{"compound": "CaF2-type CoSi2", "system": "(001)-plane biaxial strain: +1%", "method": "DFT-PBEsol", "DOS near E_F (about ±0.2 eV) [states/eV per atom]": 0.344, "mean Fermi speed [10⁵ m/s]": 7.435, "E_strain [meV/atom]": 1.835, "mean in-plane stress (negative in compression) [GPa]": 2.336}
{"compound": "ordered Hg0.5Cd0.5Te", "space_group": "R-3m", "method": "DFT (LDA)", "DOS near E_F (about ±0.2 eV) [states/eV per atom]": 0.523, "mean Fermi speed [10⁵ m/s]": 6.875}
{"compound": "B1 LiF", "system": "[001] axis strained uniaxially by -0.8%", "method": "r2SCAN+D4", "atomic volume [Å³/atom]": 7.8, "observed": "unstrained LiF (Fm-3m): volume 8.17 Å³/atom (diffraction)"}
{"compound": "Ni3SnPbS2", "space_group": "R-3m", "system": "(0001)-plane biaxial strain: +3%", "method": "PET-MAD-S 1.6 (machine-learned potential)", "atomic volume [Å³/atom]": 17.5}
{"compound": "Nb4Hf2C3", "space_group": "C2/m", "method": "DFT (r2SCAN)", "average distance from the Hf site to its 3 nearest neighbors [angstrom]": 2.276}
{"compound": "Rh3Pb2Te2", "space_group": "R-3m", "method": "DFT (r2SCAN)", "compression modulus [GPa]": 79}
{"compound": "CdCl2", "space_group": "P-4m2", "method": "r2SCAN+rVV10", "atomic volume [Å³/atom]": 27.5, "observed": "CdCl2 (R-3m): volume 24.94 Å³/atom (diffraction)"}
{"compound": "W4Cr", "space_group": "R-3m", "system": "(11-20)-plane biaxial strain: -2%", "method": "DFT (r2SCAN)", "atomic volume [Å³/atom]": 14.6}